stack of two IrNiTe4 monolayers by r2SCAN+rVV10 (remark: this method failed a lab check: work of separation) → interlayer separation energy 0.729 J m-2
stack of two NaI(H2O)2 monolayers by r2SCAN+rVV10 (remark: this method failed a lab check: normal stiffness) → perpendicular interlayer spring constant per unit area (k⊥) 54.5 GPa/nm
tetragonal CuAlS2(101) on a cubic Ge(110) substrate by r2SCAN+rVV10 with HSE06 band edges → ΔEv (CuAlS2 relative to Ge) -1.49 eV, ΔEc (CuAlS2 relative to Ge) 0.976 eV
Zr5Ge3 [No. 193] by r2SCAN meta-GGA → area of the smallest commensurate cell on diamond(001) with at most 2% strain 158 Å²
orthorhombic MgTe2O5(001) covered by cubic pyrochlore Ca2Nb2O7(110) by r2SCAN+rVV10 → work of interfacial separation 0.589 J m-2, shortest interatomic distance across the interface 2.00 Å, dipole potential step across the interface 0.257 eV
CuAu(101)/Al-terminated γ-LiAlO2-type LiAlO2(101) stack by r2SCAN+rVV10 with HSE06 band edges → n-type Schottky barrier height 3.50 eV
tetragonal AcOBr(001) on a cubic BaSnO3(100) substrate by r2SCAN+rVV10 with HSE06 band edges → ΔEv (AcOBr relative to BaSnO3) -1.57 eV, ΔEc (AcOBr relative to BaSnO3) 1.03 eV
loellingite FeAs2(101) on a B1 MgO(100) substrate by r2SCAN+rVV10 with HSE06 band edges → ΔEv (FeAs2 relative to MgO) 2.24 eV, ΔEc (FeAs2 relative to MgO) -3.13 eV
α-Al(100) covered by orthorhombic FeB(210) by r2SCAN+rVV10 → work of interfacial separation 2.96 J m-2, shortest interatomic distance across the interface 2.14 Å, ΔΦ (FeB relative to Al) 0.839 eV
AlAs0.875Sb0.125/GaAs0.9375Sb0.0625 on GaAs0.5Sb0.5(001) by HSE06 with spin–orbit coupling → ΔEc (GaAs0.9375Sb0.0625 relative to AlAs0.875Sb0.125) -0.444 eV, ΔEv (AlAs0.875Sb0.125 relative to GaAs0.9375Sb0.0625) -0.493 eV, calculated Eg(AlAs0.875Sb0.125) 1.54 eV, calculated Eg(GaAs0.9375Sb0.0625) 0.606 eV
HfN(100)–antimonene monolayer interface by r2SCAN+rVV10 with HSE06 band edges (remark: this method failed a lab check: a barrier's change between two contacts, against spectra) → n-type Schottky barrier height 0.632 eV, p-type Schottky barrier height 0.837 eV
W(110) on ZrO2(−111) (baddeleyite structure) by r2SCAN+rVV10 → separation between the metal and substrate slabs 1.54 Å
Pb(100)–WS2 monolayer interface by r2SCAN+rVV10 with HSE06 band edges (remark: this method failed a lab check: a barrier's change between two contacts, against spectra) → n-type Schottky barrier height 0.465 eV, p-type Schottky barrier height 1.60 eV
β-BaCu4S3(010) on a C54 RuAl2(101) substrate by r2SCAN+rVV10 with HSE06 band edges → ΔEv (BaCu4S3 relative to RuAl2) -0.524 eV, ΔEc (BaCu4S3 relative to RuAl2) -0.252 eV
cubic Si(100) covered by matlockite-type BaHCl(001) by r2SCAN+rVV10 → work of interfacial separation 0.437 J m-2, shortest interatomic distance across the interface 2.38 Å, dipole potential step across the interface -0.856 eV
YTa2N4 [Cmcm] by r2SCAN meta-GGA → magnetic moment per atom 0.0 μ_B/atom
trigonal Li2ZrF6(10-10) covered by α-Al(110) by r2SCAN+rVV10 → shortest interatomic distance across the interface 2.72 Å, dipole potential step across the interface 0.608 eV
cubic K2Pt(110) on a cubic BaSnO3(110) substrate by r2SCAN+rVV10 with HSE06 band edges → ΔEv (K2Pt relative to BaSnO3) 1.55 eV, ΔEc (K2Pt relative to BaSnO3) 0.786 eV
cubic ZnTe(110) covered by tetragonal Ca2ZnN2(001) by r2SCAN+rVV10 → work of interfacial separation 0.590 J m-2, shortest interatomic distance across the interface 1.94 Å, dipole potential step across the interface -1.92 eV
monoclinic Al2O3(100) covered by B32 LiGa(110) by r2SCAN+rVV10 (remark: this method failed a lab check: work of separation) → work of interfacial separation 0.462 J m-2
ZrSSe/WS2 van der Waals heterostructure by r2SCAN+rVV10 → binding energy Eb 15.7 meV Å⁻², separation between the two sheets 3.36 Å, interlayer dipole step 0.0682 eV
rhombohedral MoS2(0001) covered by α-Al(111) by r2SCAN+rVV10 (remark: this method failed a lab check: work of separation) → work of interfacial separation 0.480 J m-2
cubic SrO(100) on a tetragonal SrMoO4(001) substrate by r2SCAN+rVV10 with HSE06 band edges → ΔEv (SrO relative to SrMoO4) 1.68 eV, ΔEc (SrO relative to SrMoO4) 1.27 eV
antifluorite Be2C(111) on a rhombohedral NaInSe2(01-12) substrate by r2SCAN+rVV10 with HSE06 band edges → ΔEv (Be2C relative to NaInSe2) 1.45 eV, ΔEc (Be2C relative to NaInSe2) 1.57 eV
PtTeSe on MoSSe by r2SCAN+rVV10 with HSE06 band edges → ΔEc (PtTeSe relative to MoSSe) -0.804 eV
MgCl2/BiITe van der Waals heterostructure by r2SCAN+rVV10 with HSE06 band edges → ΔEc (MgCl2 relative to BiITe) 2.84 eV
trigonal MgBe2N2(0001) covered by tetragonal TiAl(101), coincidence cell 3 by r2SCAN+rVV10 (remark: this method failed a lab check: work of separation) → work of interfacial separation 2.12 J m-2
hexagonal NbN(10-10) covered by hexagonal AuSn(10-10) by r2SCAN+rVV10 → work of interfacial separation 1.08 J m-2, shortest interatomic distance across the interface 2.20 Å, ΔΦ (AuSn relative to NbN) -1.23 eV
cubic TiC(100) covered by hexagonal Re(10-10) by r2SCAN+rVV10 → work of interfacial separation 3.98 J m-2, shortest interatomic distance across the interface 2.08 Å, ΔΦ (Re relative to TiC) 0.222 eV
Fm-3m K2Se(111) on P-3m1 CaMg2N2(0001) by r2SCAN+rVV10 → work of interfacial separation 0.231 J m-2, shortest interatomic distance across the interface 2.93 Å, dipole potential step across the interface -1.27 eV
monoclinic TaTe2 [No. 12] by r2SCAN+rVV10 → volume per atom 27 A^3/atom; vs experimental value: volume 26.32 Å³/atom (diffraction)
monoclinic Y2SiO5(20-1) covered by monoclinic Cu2SnS3(010) by r2SCAN+rVV10 → work of interfacial separation 0.860 J m-2, shortest interatomic distance across the interface 2.05 Å, dipole potential step across the interface 1.85 eV